DFT results

With r²SCAN, we obtain for alpha-aluminium fluoride (R-3c, No. 167) a cell volume per atom of 10.8 Å3/atom. Measurements on it find a volume of 10.92 Å³/atom (diffraction).